First-principles data

According to DFT (PBEsol), Ba₆BiB₃S₁₂ (space group P2₁/c) has a cell volume per atom of 24.6 Å^3/atom. As measured, it has a volume of 25.68 Å³/atom (293 K, diffraction).